compound; symmetry; case; functional; remark; result; lab value
RbAu intermetallic; Pm3̄m, no. 221; mercury on the gold site (HgAu), substituted fraction x = 1/16; GGA-PBE; doubtful; "total magnetic moment per cell 0.236 Bohr magnetons; maximum site-projected spin moment 0.025 Bohr magnetons"; -
tantalum titanium vanadium carbide Ta₂TiVC₄; C2/m, no. 12; (010) face, 6.1 Å thin film; r²SCAN; -; D(E) averaged from about 0.2 eV below to about 0.2 eV above E_F 0.419 states/eV per atom; -
Pb₂PF; R3̄m, no. 166; -; PET-MAD-S 1.6 (machine-learned potential); -; "second-order elastic constant C44 22.86 GPa; Poisson's ratio ν_H in the Hill approximation 0.323"; -
LiNH2O3; P21/c; sheet, 1 layer; rev-vdW-DF2; -; theoretical band gap 2.51 eV; -
scandium indium nitride ScInN₂; P2/m, no. 10; carbon on the nitrogen site (CN) (site 3 of 4), substituted fraction x = 1/12; mBJ; -; "total magnetic moment per cell 1 Bohr magnetons; maximum site-projected spin moment 0.322 Bohr magnetons"; -
orthorhombic PdSi(100) surface; -; 11.1 Å thin film; GGA-PBE; -; D(E) averaged from about 0.2 eV below to about 0.2 eV above E_F 0.371 states/eV per atom; -
TiRhCoAl intermetallic; P4mm, no. 99; -; r²SCAN; -; "D(E) averaged from about 0.2 eV below to about 0.2 eV above E_F 0.591 states/eV per atom; average Fermi velocity 2.655 10⁵ m/s"; -
wolframite InTaO₄; P2/c, no. 13; -; r²SCAN; -; B_0 190 GPa; bulk modulus 179 GPa (wolframite)
LaFe2P2; I4/mmm; (101) surface, 10.7 Å film; GGA-PBE; doubtful; D(E) averaged from about 0.2 eV below to about 0.2 eV above E_F 0.945 states/eV per atom; -
NiAl₅ intermetallic; Cmmm, no. 65; (100) face, 3.9 Å thin film; revPBE; doubtful; D(E) averaged from about 0.2 eV below to about 0.2 eV above E_F 0.480 states/eV per atom; -
W₃MoS₃Se₅; P3m1, no. 156; -; GGA-PBEsol; -; "theoretical maximum gap around the Fermi energy 0.472 eV; theoretical energy gap between occupied and unoccupied states 0.472 eV"; -
zirconium tantalum carbide ZrTa₄C₅; C2/m, no. 12; neutral missing tantalum atom (VTa) (site 1 of 2), 30-atom supercell, elemental reference states; r²SCAN; -; defect formation energy 4.53 eV; -
cobalt chromium iron oxide Co₂CrFe₃O₈; R3̄m, no. 166; -; SevenNet-0 (machine-learned potential); not the ground state; B_0 126 GPa; -
CsH2PO4; P21/m; neutral O interstitial, 32-atom cell; r²SCAN; doubtful: the cell's symmetry or starting geometry may have kept it from a lower structure; largest host-atom relaxation distance 0.253 angstrom; -
YBi₂O₄Cl; P4/mmm, no. 123; titanium on the bismuth site (TiBi), substituted fraction x = 1/8; r²SCAN; -; "theoretical maximum gap around the Fermi energy 1.661 eV; theoretical energy gap between occupied and unoccupied states 0.417 eV"; YBi2O4Cl (P4/mmm): optical gap 2.5 eV (from a Tauc plot that assumes an indirect gap, at an unstated temperature, by diffuse reflectance, on a powder)
Hg₂PBr(112̄0) surface; R3m, no. 160; 8.7 Å thin film; PBE+D3; -; ionization potential (IP) 5.41 eV; -
1T-TiSe₂; P3̄m1, no. 164; neutral missing selenium atom (VSe), 27-atom cell, Ti-rich growth conditions; SevenNet-l3i5 (machine-learned potential); doubtful: it includes the strain energy of another functional's geometry; defect formation energy -0.24 eV; -
MgRuSn4; I4/mcm; neutral Mg vacancy, 24-atom cell, from the pure elements; GGA-PBEsol; doubtful: it includes the strain energy of another functional's geometry; defect formation energy 1.01 eV; -
Zr3SiC4; P63mc; -; GGA-PBE; doubtful: the cell and its end members may not have kept one structure; mixing enthalpy with respect to P63mc SiC and P63mc ZrC 252.2 meV/atom; -
CdAs₂O₆(112̄0) surface; P3̄1m, no. 162; 4.9 Å thin film; GGA-PBEsol; -; "average nearest-neighbor distance 1.799 angstrom; distance between the top and bottom atomic planes of the slab 4.266 angstrom; shortest interatomic distance 1.683 angstrom"; -
Ta2TeSe2S; P3m1; -; PBE+D3(BJ); -; "D(E) averaged from about 0.4 eV below to about 0.4 eV above E_F 0.527 states/eV per atom; mixing enthalpy with respect to P3m1 Ta₂Se₃S and P3m1 Ta₂Te₃S 9.182 meV/atom"; -
calcium silver silicide Ca₂AgSi; -; slab cut parallel to the (010) plane, thickness ≈ 8 Å, indices referred to the ordered cell, Cd substituted for the outermost Ag; GGA-PBE; -; work function Φ 2.92 eV; -
magnesium tin antimonide MgSnSb₂; R3m, no. 160; -; r²SCAN; -; "unit-cell parameter a 4.638 angstrom; c 22.42 angstrom"; -
Ga2SeS; Cm; sheet, 1 layer; PBE+D3(BJ); -; m_e* 0.23 mₑ; -